Calculated properties

* MgAl10O16 (No. 160): DFT (r2SCAN) ordinary index of refraction n_o (E ⊥ c) 1.723, refractive index for polarisation parallel to the c-axis 1.711 [experimental value: MgAl10O16 (spinel, Fd-3m): refractive index = 1.729 (at 589 nm, synthetic, MgO.5Al2O3), refractive index = 1.729 (at 589 nm, synthetic)]
* BaSrMgSbP (Cmc21): DFT (r2SCAN) refractive index n_a (E ∥ a) 2.833, n_b 2.806, refractive index for polarisation parallel to the c-axis 2.853
* Ga2Te2Se (No. 9): r2SCAN and r2SCAN+rVV10 refractive index for light polarized at θ = 68° from z and φ = 0° from x 2.793, n_b 2.866, refractive index for light polarized at θ = 22° from z and φ = 180° from x 2.922
* Ba5Nb2O10 (No. 36): DFT (r2SCAN) refractive index n_a (E ∥ a) 1.988, n_b 2.007, refractive index for polarisation parallel to the c-axis 2.050
* CaMgSi2P4 (No. 82): DFT (r2SCAN) ordinary index of refraction n_o (E ⊥ c) 2.944, refractive index for polarisation parallel to the c-axis 2.863
* WMoTe4 (No. 35): DFT (r2SCAN) refractive index n_a (E ∥ a) 4.231, n_b 2.732, refractive index for polarisation parallel to the c-axis 4.197
* BaCuPS4 (No. 82): r2SCAN and r2SCAN+rVV10 ordinary index of refraction n_o (E ⊥ c) 2.358, refractive index for polarisation parallel to the c-axis 2.165
* SrBiO2(NO3) (No. 8): DFT (r2SCAN) refractive index for light polarized at θ = 2° from z and φ = 180° from x 1.789, n_b 1.844, refractive index for light polarized at θ = 88° from z and φ = 0° from x 1.924
* Mg2AuInSe4 (No. 121): DFT (r2SCAN) ordinary index of refraction n_o (E ⊥ c) 2.616, refractive index for polarisation parallel to the c-axis 2.491
* Ta12MoO33 (No. 5): DFT (r2SCAN) n_b 2.108, refractive index for light polarized at θ = 68° from z and φ = 180° from x 2.127, refractive index for light polarized at θ = 22° from z and φ = 0° from x 2.154
* SrTeSe2 (No. 31): DFT (r2SCAN) refractive index n_a (E ∥ a) 3.672, n_b 2.314, refractive index for polarisation parallel to the c-axis 3.260
* Sr2ZnSbAs (Cmc21): r2SCAN and r2SCAN+rVV10 refractive index n_a (E ∥ a) 3.197, n_b 2.882, refractive index for polarisation parallel to the c-axis 2.945
* Ag3VSe2S2 (No. 35): r2SCAN and r2SCAN+rVV10 refractive index n_a (E ∥ a) 2.408, n_b 2.467, refractive index for polarisation parallel to the c-axis 2.414
* MgCdS2 (No. 8): DFT (r2SCAN) refractive index for light polarized at θ = 67° from z and φ = 0° from x 2.120, refractive index for light polarized at θ = 23° from z and φ = 180° from x 2.124, n_b 2.130
* Ca5NbN5 (No. 8): DFT (r2SCAN) refractive index for light polarized at θ = 83° from z and φ = 0° from x 2.359, n_b 2.370, refractive index for light polarized at θ = 7° from z and φ = 180° from x 2.502
* molybdenum(IV) telluride (MoTe2) (No. 187): r2SCAN and r2SCAN+rVV10 ordinary index of refraction n_o (E ⊥ c) 4.325, refractive index for polarisation parallel to the c-axis 2.850 [experimental value: MoTe2 (2H, P63/mmc): refractive index = 4.84 (at 1550 nm, in the basal plane, spectroscopic ellipsometry), refractive index = 3.3 (at 1550 nm, along c, spectroscopic ellipsometry)]
* GaAlAsP (No. 160): DFT (r2SCAN) ordinary index of refraction n_o (E ⊥ c) 2.990, refractive index for polarisation parallel to the c-axis 3.001
* Tl3AsS3 (No. 160): DFT (r2SCAN) ordinary index of refraction n_o (E ⊥ c) 3.060, refractive index for polarisation parallel to the c-axis 2.853
* BaMo2O5(SeO3)2 (No. 36): DFT (r2SCAN) refractive index n_a (E ∥ a) 2.042, n_b 1.847, refractive index for polarisation parallel to the c-axis 1.897
* aluminium thiophosphate (AlPS4) (No. 82): DFT (r2SCAN) ordinary index of refraction n_o (E ⊥ c) 2.165, refractive index for polarisation parallel to the c-axis 2.197
* AsTeSe2 (No. 1): DFT (r2SCAN) refractive index for light polarized at θ = 82° from z and φ = −14° from x 2.556, refractive index for light polarized at θ = 53° from z and φ = −110° from x 2.838, refractive index for light polarized at θ = 38° from z and φ = 87° from x 3.123
* K3La(AsO4)2 (No. 4): DFT (r2SCAN) refractive index for light polarized at θ = 87° from z and φ = 180° from x 1.666, n_b 1.714, refractive index for light polarized at θ = 3° from z and φ = 0° from x 1.716
* Ba2MgAsP (No. 36): DFT (r2SCAN) refractive index n_a (E ∥ a) 2.809, n_b 2.730, refractive index for polarisation parallel to the c-axis 2.842
* CuBS2 (No. 4): DFT (r2SCAN) refractive index for light polarized at θ = 87° from z and φ = 0° from x 2.771, n_b 2.797, refractive index for polarisation parallel to the c-axis 3.014
* Ba2ZnHfS5 (Cmc21): DFT (r2SCAN) refractive index n_a (E ∥ a) 2.505, n_b 2.379, refractive index for polarisation parallel to the c-axis 2.275
* InAlSb2 (No. 160): DFT (r2SCAN) ordinary index of refraction n_o (E ⊥ c) 3.462, refractive index for polarisation parallel to the c-axis 3.474
* NaBaBi (No. 189): DFT (r2SCAN) ordinary index of refraction n_o (E ⊥ c) 3.071, refractive index for polarisation parallel to the c-axis 3.114
* bismuth scandium oxide (BiScO3) (No. 161): DFT (r2SCAN) ordinary index of refraction n_o (E ⊥ c) 2.354, refractive index for polarisation parallel to the c-axis 2.284
* CuAsO2 (C2): DFT (r2SCAN) n_b 2.047, refractive index for light polarized at θ = 36° from z and φ = 180° from x 2.206, refractive index for light polarized at θ = 54° from z and φ = 0° from x 2.247
* Mg3HgS4 (No. 31): DFT (r2SCAN) refractive index n_a (E ∥ a) 2.131, n_b 2.108, refractive index for polarisation parallel to the c-axis 2.137
* Be2SnSiP4 (No. 82): DFT (r2SCAN) ordinary index of refraction n_o (E ⊥ c) 3.072, refractive index for polarisation parallel to the c-axis 3.024
* dicopper sulfide (Cu2S) (No. 96): DFT (r2SCAN) ordinary index of refraction n_o (E ⊥ c) 3.376, refractive index for polarisation parallel to the c-axis 3.496